DFT results

Crystal; Space group; Case; Functional; Remark; Result; experiment
Ni₆Nb₇ μ phase; -; +1% uniaxial strain along [1-100]; PET-OMAD-S (machine-learned potential); -; volume per atom 14.1 A^3/atom; -
Al₃Ga₂InAs₆; P3m1; on the lattice of InGa2Al3P6; SOGGA11-X; -; computed minimum direct energy gap 3.384 eV; -
FeMn₂Cr; Fm3̄m; -; DFT-PBEsol; doubtful; computed bandgap 0.00 eV; -
Ga₂Cr₅C₃; R3̄m; -; DFT-r2SCAN; -; volume per atom 10.5 A^3/atom; -
Zr₂Ca₃SrS₄Te₄; Amm2; -; DFT-PBEsol; -; enthalpy of formation -1.53 eV/atom; -
PbGe3O8; C2/m; -; DFT-PBEsol; -; computed minimum direct energy gap 0.335 eV; -
β-Zn2V2O7; C2/m; -3% biaxial strain in the (001) plane; DFT-r2SCAN; -; "E_strained − E_unstrained 9.482 meV per atom; average of the two in-plane principal stresses (tension taken as positive) -4.250 GPa"; -
marcasite FeS2; Pnnm; -; DFT-PBEsol; -; computed minimum direct energy gap 1.269 eV; -
Al₄In₂N₃As₃; P3m1; -; DFT-r2SCAN; -; "density ρ 4.705 g/cm^3; average nearest-neighbor distance 2.137 angstrom; lattice constant a 3.667 angstrom; cell parameter along the c axis 18.31 angstrom; In-site bond distance averaged over the first neighbor shell 2.199 angstrom"; -
NiCo₃; R3̄m; -3% biaxial strain in the (0001) plane; DFT (LDA); -; computed bandgap 0.00 eV; -
CoNb₃; P4/mmm; -; PBEsol+DMFT; -; "highest long-lived on-site d-electron moment in the paramagnetic (PM) phase 0.658 Bohr magnetons; max. instantaneous d moment 1.746 Bohr magnetons; quasiparticle mass enhancement 1/Z 1.698"; -
Sn₄NiPd₂; R3̄m; +4.5% uniaxial strain along [1-100]; DFT-PBEsol; -; volume per atom 20.1 A^3/atom; -
MnH2; I4/mmm; at 5 GPa; DFT-PBEsol; not the ground state; net magnetization 0.00 μB/atom; -
SrZrTeO6; P312; at 3 GPa; HLE17; -; median photon energy of the optical transitions 9.701 eV; -
copper aluminate spinel; -; at 6 GPa; DFT-r2SCAN; -; volume per atom 9.1 A^3/atom; CuAl2O4 (Fd-3m) at ambient pressure: volume = 9.33 Å³/atom (diffraction)
Bi₄CaO₆Br₂; I4/mmm; -; rVV10; -; enthalpy of formation -1.63 eV/atom; -
gallium(III) selenide; P6₁; on the lattice of Ga2S3; DFT-PBEsol; -; computed bandgap 0.89 eV; unstrained Ga2Se3 (β, Cc): band gap = 2.04 eV (77 K, indirect, electroabsorption)
Hf2FeIn; P4/mmm; -; DFT-PBEsol; -; enthalpy of formation -0.26 eV/atom; -
Ga₂Sc₂YN₅; R3m; -; WC; doubtful: it includes the strain energy of another functional's geometry; enthalpy of formation -1.20 eV/atom; -
VRu3; Imm2; -; TPSS; -; "average DOS within approximately ±0.2 eV of the Fermi level 0.809 states/eV per atom; Fermi velocity averaged over the Fermi surface 4.016 10⁵ m/s"; -
Rh₂BaB₂; I4/mmm; -; DFT-r2SCAN; -; "density ρ 6.921 g/cm^3; average nearest-neighbor distance 2.374 angstrom; lattice constant a 3.912 angstrom; cell parameter along the c axis 11.44 angstrom; average distance from the Rh site to its 4 nearest neighbors 2.101 angstrom"; a = 3.915 Å
ZrTaPt8; Cmmm; -; DFT (LDA); -; computed bandgap 0.00 eV; -
BiAm; R3̄m; -; vdW-DF2; -; volume per atom 38.2 A^3/atom; -
scheelite-type barium tungstate; I4₁/a; +2% biaxial strain in the (100) plane, other dimensions held; DFT-r2SCAN; -; "E_strained − E_unstrained 4.631 meV per atom; average of the two in-plane principal stresses (tension taken as positive) 2.489 GPa"; -
NiMn₄C₂As; P6̄m2; -; PBEsol+DMFT; -; "highest long-lived on-site d-electron moment in the paramagnetic (PM) phase 2.409 Bohr magnetons; max. instantaneous d moment 2.878 Bohr magnetons"; -
NiPdScCd; F4̄3m; -; AM05; -; computed bandgap 0.00 eV; -
MnPd11; Immm; +0.8% biaxial strain in the (001) plane; DFT-PBEsol; not the ground state; "average DOS within approximately ±0.4 eV of the Fermi level 1.460 states/eV per atom; spin polarization ratio near the Fermi energy 8.33 %; maximum atom-resolved spin moment 3.895 Bohr magnetons; E_strained − E_unstrained 0.877 meV per atom; average of the two in-plane principal stresses (tension taken as positive) 1.231 GPa"; -
Al₄GaSc₃N₈; Cm; +2% biaxial strain in the (010) plane; evGW0@r²SCAN; -; computed bandgap 4.35 eV; -
Cr₂MnSiSe₆; R3; +1% biaxial strain in the (0001) plane; DFT-PBEsol; -; volume per atom 19.5 A^3/atom; -
Zn₂CdSeTe₂; P3m1; -; PET-OMAD-S (machine-learned potential); -; lowest zone-centre optic mode frequency (negative when imaginary) 32.30 cm^-1; -
AgNi₄Se₈; F4̄3m; +1.6% uniaxial strain along [111]; DFT-r2SCAN; -; "lattice constant a 10.19 angstrom; density ρ 6.114 g/cm^3; average nearest-neighbor distance 2.406 angstrom; minimum first-shell distance around Ag 2.500 angstrom; distance from Ag to its farthest first-shell neighbor 2.510 angstrom; mean transverse normal strain -0.539 %"; -
AlW₆Mo; R3̄m; -; DFT-PBEsol; -; "elastic stiffness constant C33 479.1 GPa; elastic stiffness constant C44 108.6 GPa; Voigt-Reuss-Hill Poisson ratio ν_VRH 0.319; speed of sound (longitudinal, polycrystalline) 5.185 km/s; shear sound speed (polycrystalline) 2.675 km/s; Θ_D (elastic) 357.8 K"; -